SCAN run on ScInGaN3 in Imm2, No. 44 finished: hole effective mass mh* harmonically averaged over directions = 0.821 m₀
PBE run on chalcopyrite MgSiP2 in I-42d, -1.6% uniaxial strain along [001] finished: me* = 0.36 m₀
r²SCAN run on TaTiSi2 in Cmmm, No. 65, in the unit cell of ZrTiSi2 finished: near-Fermi-level density of states (DOS, window half-width ≈ 0.2 eV) = 0.506 states/eV per atom
PW91 run on ScAl3N4 in Pm-3m, No. 221 finished: calculated smallest valence-to-conduction band gap at the same k-point = 2.104 eV
HSE06 run on AlCdInO4 in R3m, No. 160 finished: calculated band gap = 2.66 eV
LAK run on Ta3Al5 in Pmmm, -2% biaxial strain in the (001) plane finished: near-Fermi-level density of states (DOS, window half-width ≈ 0.2 eV) = 0.399 states/eV per atom
r²SCAN run on TiPtSe2Te2, sheet, uniaxial strain εxx = +1%, x ∥ shortest lattice vector finished: near-Fermi-level density of states (DOS, window half-width ≈ 0.2 eV) = 0.200 states/eV per atom, strain energy = 0.554 meV per atom, 2D uniaxial stress σ (positive in tension) = 0.597 N/m
revPBE run on HfFe2 in Fd-3m, No. 227 finished: average volume per atom = 14.6 A^3/atom
PBEsol run on PdZrP2 in P4/nmm, No. 129 finished: calculated band gap = 0.00 eV
PBE run on GaAl2N3 in P3m1, No. 156, (0001) biaxial strain, ε = +1% finished: hole effective mass mh* harmonically averaged over directions = 0.736 m₀, strain energy = 2.738 meV per atom, mean in-plane normal stress in the tension-positive convention = 4.103 GPa
CHGNet 0.3.0 (machine-learned potential) run on Ta3Ti2WN6 in P3, No. 143, (0001) biaxial strain, ε = +2.4% finished: average volume per atom = 11.4 A^3/atom
r2SCAN+rVV10 run on VGe2Bi in R3m (remark: doubtful: it includes the strain energy of another functional's geometry) finished: E_form = 0.27 eV/atom
PBEsol run on Cr3AlB4 in Pmmm, No. 47, uniaxial strain ∥ [010]: +3% finished: lattice parameter along the a axis = 2.884 Å, b-axis length = 3.006 Å, lattice parameter c = 7.988 Å, crystal density = 5.424 g/cm³, average nearest-neighbor distance = 1.954 Å, smallest first-neighbour distance of boron = 1.731 Å; vs experiment: Cr3AlB4 (Pmmm): a = 2.96, b = 2.98, c = 8.01 Å (diffraction, on the paper's own axes)
PBE+D3(BJ) run on ferruccite (NaBF4) in Cmcm (remark: doubtful: the cell isn't fully relaxed) finished: calculated band gap = 7.95 eV
PET-OMAD-S (machine-learned potential) run on CaCd2AsBi in P3m1, No. 156 finished: Voigt–Reuss–Hill shear modulus = 17.57 GPa, Hill Young's modulus EH = 46.31 GPa, elastic stiffness constant C11 = 75.02 GPa, elastic stiffness constant C12 = 33.32 GPa, elastic stiffness constant C13 = 26.62 GPa, elastic stiffness constant C33 = 61.36 GPa
PBEsol run on Si3C2Ge in Imm2, No. 44, (001) biaxial strain, ε = -1.5% finished: longest Ge–neighbour distance in the first coordination sphere = 2.375 Å, strain perpendicular to the (001) plane = 1.136 %
PBE run on BaPbAl4Te8 in P422, No. 89, (001) biaxial strain, ε = -3% finished: average volume per atom = 32.9 A^3/atom
PBE+D3(BJ) run on InGa3Se2S2 in P3m1, No. 156, under an applied pressure of 1 GPa finished: average volume per atom = 23.6 A^3/atom
MACE-MPA-0 (machine-learned potential) run on K3RbSeTe4 in R3m finished: E_form = -0.58 eV/atom
PBEsol run on AsGaSb2N4 in Pm, No. 6, in the unit cell of AsGaAl2N4 finished: average nearest-neighbor distance = 1.882 Å, average distance from the Sb site to its 4 nearest neighbors = 2.093 Å
PBE run on CoPd2Ni3 in Amm2, No. 38, -3.6% biaxial strain in (001), no Poisson relaxation finished: total magnetic moment per atom = 0.72 μB per atom
PBE+D3(BJ) run on W4S5Te3 in Pm, No. 6, under an applied pressure of 4 GPa finished: longest W–neighbour distance in the first coordination sphere = 2.706 Å, change in cell volume = -5.961 %
PBEsol run on InAlN2 in P3m1, No. 156 finished: crystal density = 5.457 g/cm³, average nearest-neighbor distance = 1.955 Å, lattice parameter along the a axis = 3.307 Å, lattice parameter c = 5.455 Å, average distance from the In site to its 4 nearest neighbors = 2.117 Å
PBE run on TaTi2VSi4 in Pmmm, -3.6% biaxial strain in the (001) plane finished: lattice parameter along the a axis = 3.399 Å, b-axis length = 4.268 Å, lattice parameter c = 7.768 Å, crystal density = 6.483 g/cm³, average nearest-neighbor distance = 2.559 Å, smallest first-neighbour distance of silicon = 2.536 Å